First-principles data

At the r2SCANh level, Ca₆Se₃O₂ (C2/m, #12) shows a V/N of 23 Å3/atom.
At the PBEsol+D3 level, Ga₂SiTe (I4̄2d, #122) shows a V/N of 25 Å3/atom.
At the optB86b-vdW level, orthorhombic ruthenium diboride (biaxially strained by -0.5% in the (010) plane) shows a V/N of 9 Å3/atom. As measured, unstrained RuB2 (Pmmn) has a volume of 8.97 Å³/atom (diffraction).
At the HISS level, Rh₂NiIn₄ (I4/mmm, #139) shows a V/N of 18 Å3/atom.
At the SevenNet-0+D3(BJ) (machine-learned potential) level, Hg₇Se₆Te (R3m, #160) (at a pressure of 2 GPa) shows a V/N of 29 Å3/atom.
At the DFT-PBEsol level, ordered AlP₀.₂₅As₀.₅Sb₀.₂₅ (R3m, #160) (uniaxial strain ε = +3% along [0001]) shows a V/N of 24 Å3/atom.
According to DFT-r2SCAN, cubic SrF2 (Fm-3m) has a V/N of 16 Å3/atom. When it is measured, the volume is 15.54 Å³/atom (diffraction).
According to DFT-r2SCAN, ordered Sc₂Hf₀.₅Ti₀.₅In₃ (I4/mmm, #139) (biaxially strained by +0.75% in the (001) plane) has a V/N of 22 Å3/atom.
At the r2SCAN+D3(BJ) level, ordered Ta₀.₅Nb₀.₅S₀.₅Se₁.₅ (P3m1, #156) shows a V/N of 22 Å3/atom.
According to SevenNet-l3i5 (machine-learned potential), SiGe (Pmma) (at 2 GPa) has a V/N of 21 Å3/atom.
At the DFT-r2SCAN level, TaRuN (P4/nmm, #129) shows a V/N of 12 Å3/atom.
According to PET-OMat-S+D3(BJ) (machine-learned potential), magnesite (magnesium carbonate) (R3̄c, #167) (uniaxial strain ε = -4.5% along [11̄00]) has a V/N of 9 Å3/atom. Experimentally, unstrained MgCO3 (R-3c) has a volume of 9.31 Å³/atom (297 K, diffraction).
At the MACE-MPA-0 (machine-learned potential) level, Sr₂Ag₂AsPO₈ (Amm2, #38) shows a V/N of 15 Å3/atom.
At the DFT (LDA) level, CsK₂Tl₃I₆ (Cm, #8) shows a V/N of 42 Å3/atom.
At the PET-OMAD-S+D3(BJ) (machine-learned potential) level, SiC (carborundum) (Cmmm, #65) (at a pressure of 8 GPa) shows a V/N of 13 Å3/atom. Measurements on SiC (R3m) at ambient pressure find a volume of 10.33 Å³/atom (diffraction).
According to r2SCAN+D3(BJ), PtNO2F6 (Cmmm) (at 3 GPa) has a V/N of 12 Å3/atom.
At the DFT-r2SCAN level, CaO2 (Cmcm) shows a V/N of 14 Å3/atom.
According to PET-MAD-S 1.6+D3(BJ) (machine-learned potential), ScGe2TaO6 (Amm2) has a V/N of 13 Å3/atom.
At the PET-OMat-S (machine-learned potential) level, Co2Cu2Al (I4/mmm) shows a V/N of 12 Å3/atom.
According to PET-MAD-S 1.6+D3(BJ) (machine-learned potential), In8P7As (F-43m) has a V/N of 26 Å3/atom.
At the DFT-HSE06 level, GePb₉ (R3m, #160) shows a V/N of 40 Å3/atom.
According to vdW-DF-cx, Au₆CdAg (Cmmm, #65) has a V/N of 18 Å3/atom.
At the OFR2 level, Au5In (P4/mmm) shows a V/N of 18 Å3/atom.
At the SOGGA level, Y₃Ag₂AuCu₃In₃ (Imm2, #44) shows a V/N of 19 Å3/atom.